## Al1 As3 Ga2 in C2, Ge(As) (site 2 of 3), 1-in-24 replacement
HSE06 results
calculated widest band gap in the vicinity of the Fermi level: 1.548 eV
calculated HOMO-LUMO gap: 0.000 eV

## orthorhombic CaTiO3 in Pnma
DD-RSH-CAM results
calculated widest band gap in the vicinity of the Fermi level: 5.057 eV
calculated HOMO-LUMO gap: 5.057 eV
experiment: band gap = 3.49 eV

## Cl5 Fr2 S1 Ta1 in I4mm, Va(Fr)^{0}, 36-atom supercell
DD-r2SCANH results
calculated widest band gap in the vicinity of the Fermi level: 2.541 eV
net spin magnetization integrated over the cell: 1 μ_B
largest single-site spin moment (m_max): 0.252 μ_B

## tetradymite-type Sb2SeTe2, In(Sb), 1-in-14 replacement
HSE06+D3(BJ) results
calculated widest band gap in the vicinity of the Fermi level: 0.722 eV
calculated HOMO-LUMO gap: 0.722 eV
experiment: undoped Sb2SeTe2 (R-3m): band gap = 0.34 eV (296 K, optical transmission)

## Na2 Pd1 S2 in Cmc2_1
HSE06 results
calculated widest band gap in the vicinity of the Fermi level: 2.047 eV
calculated HOMO-LUMO gap: 2.047 eV

## BaZnS2O8 in P-3, neutral O vacancy (4-fold site), 36-atom cell
r2SCAN results
calculated widest band gap in the vicinity of the Fermi level: 5.300 eV
calculated HOMO-LUMO gap: 5.300 eV

## Mo4S2Se5Te in Pm
r2SCAN+D3(BJ) results
calculated widest band gap in the vicinity of the Fermi level: 0.787 eV
calculated HOMO-LUMO gap: 0.787 eV

## Be1 Cd2 Te8 Zn5 in R3m, Va(Te)^{0} (site 3 of 8), 48-atom supercell
HSE06 results
calculated widest band gap in the vicinity of the Fermi level: 1.598 eV
calculated HOMO-LUMO gap: 1.598 eV

## Nb2 O5 in C2/m
LC-ωPBE results
calculated widest band gap in the vicinity of the Fermi level: 9.599 eV
calculated HOMO-LUMO gap: 9.599 eV
experiment: Nb2 O5 (phase not stated): band gap = 3.48 eV

## ordered CdSe0.25Te0.75 in Pm, Va(Cd)^{0} (site 8 of 8), 32-atom supercell
HSE06 results
remark: doubtful: the run may have ended in a false, metastable or unconverged electronic or spin state
calculated widest band gap in the vicinity of the Fermi level: 1.100 eV
calculated HOMO-LUMO gap: 0.000 eV

## H1 I2 La1, ultrathin sheet
HSEsol results
calculated widest band gap in the vicinity of the Fermi level: 4.144 eV
calculated HOMO-LUMO gap: 4.144 eV

## Al4 As1 Ga3 P6 in Cm, P(Ga)^{0} (site 2 of 3), 28-atom supercell
HSE06 results
calculated widest band gap in the vicinity of the Fermi level: 1.081 eV
calculated HOMO-LUMO gap: 0.278 eV

## Cd1 Mg1 Te4 Zn2 in R3m, Va(Te)^{0} (next to 3 Mg and 1 Zn), 32-atom supercell
PBEsol results
calculated widest band gap in the vicinity of the Fermi level: 0.590 eV
calculated HOMO-LUMO gap: 0.590 eV

## Cd1 Hg7 S3 Te5 in P1
HSE12 results
calculated widest band gap in the vicinity of the Fermi level: 0.349 eV
calculated HOMO-LUMO gap: 0.349 eV

## scheelite-type YVO4, Ni(V), 25% Ni doping
DSH results
remark: doubtful: the cells may be in different spin or electronic states, so their differences needn't come from the stated change
calculated widest band gap in the vicinity of the Fermi level: 2.455 eV
calculated HOMO-LUMO gap: 1.104 eV
net spin magnetization integrated over the cell: 5 μ_B
largest single-site spin moment (m_max): 2.332 μ_B
experiment: undoped YVO4 (I41/amd): band gap = 3.8 eV

## RbKAlF5 in Pmmm
HSE06 results
calculated widest band gap in the vicinity of the Fermi level: 8.495 eV
calculated HOMO-LUMO gap: 8.495 eV

## Y6MoO12 in R-3, Hf substituting for Y, 1 in 12
WC results
remark: doubtful
calculated widest band gap in the vicinity of the Fermi level: 2.254 eV

## Al1 In1 Mg1 Te4 in I-4, Ti(In), 1-in-5 replacement
TASK results
calculated widest band gap in the vicinity of the Fermi level: 0.991 eV
calculated HOMO-LUMO gap: 0.991 eV

## Ca1 Hg1 O2 in P6_3/mmc
r2SCAN results
calculated widest band gap in the vicinity of the Fermi level: 2.823 eV
calculated HOMO-LUMO gap: 2.823 eV

## half-Heusler TiPtGe in F-43m, Se substituting for Ti, 1 in 8
HSEsol results
calculated widest band gap in the vicinity of the Fermi level: 1.365 eV
calculated HOMO-LUMO gap: 1.365 eV

## B1 Ca3 O3 P1 in P6_3/mmc, P(B)^{0}, 48-atom supercell
HSE06 results
calculated widest band gap in the vicinity of the Fermi level: 3.249 eV
calculated HOMO-LUMO gap: 3.249 eV

## TlCdAsBr6 in P312, neutral Tl-on-Br antisite, 27-atom cell
DD-PBE0 results
remark: doubtful
calculated widest band gap in the vicinity of the Fermi level: 2.378 eV

## ordered Cd0.625Zn0.375Se in P3m1, Zn(i)^{0}, 48-atom supercell
TASK results
remark: doubtful
calculated widest band gap in the vicinity of the Fermi level: 0.986 eV

## Al2 B1 In1 P4 in Pm
r2SCAN+SOC results
calculated widest band gap in the vicinity of the Fermi level: 0.792 eV
calculated HOMO-LUMO gap: 0.792 eV

## Br6 Tl2 Zr1 in R-3, Sc(Zr), 1-in-4 replacement
HSE06 results
calculated widest band gap in the vicinity of the Fermi level: 3.411 eV
calculated HOMO-LUMO gap: 0.000 eV

## Mg3 O8 Si2 Zn1 in R-3m, N(O) (3-fold site), 1-in-16 replacement
r2SCAN results
calculated widest band gap in the vicinity of the Fermi level: 2.564 eV
calculated HOMO-LUMO gap: 0.562 eV

## HfZrTiS6, Cl substituting for S (next to 2 Hf and 1 Zr) in a sheet, 3.33% Cl
HSE06 results
remark: doubtful
calculated widest band gap in the vicinity of the Fermi level: 1.145 eV

## La1 Li1 Pt1 Sn1 in F-43m, Pd(Pt), 1-in-8 replacement
HSE06 results
calculated widest band gap in the vicinity of the Fermi level: 0.836 eV
calculated HOMO-LUMO gap: 0.836 eV

## B1 C7 K8 in P1, intermediate defect pair
HSE12 results
calculated widest band gap in the vicinity of the Fermi level: 2.119 eV
calculated HOMO-LUMO gap: 2.119 eV
net spin magnetization integrated over the cell: 2 μ_B
largest single-site spin moment (m_max): 0.169 μ_B

## kesterite Cu2ZnSnS4, O(S), 1-in-16 replacement
PBEsol0 results
calculated widest band gap in the vicinity of the Fermi level: 2.061 eV
calculated HOMO-LUMO gap: 2.061 eV

## Sb2 Se2 Te1 in R-3m, P(Sb), 1-in-14 replacement
HSE06 results
calculated widest band gap in the vicinity of the Fermi level: 0.956 eV
calculated HOMO-LUMO gap: 0.956 eV

## Cl6 K1 Li1 Pd1 in P312
HSE06 results
calculated widest band gap in the vicinity of the Fermi level: 2.769 eV
calculated HOMO-LUMO gap: 2.769 eV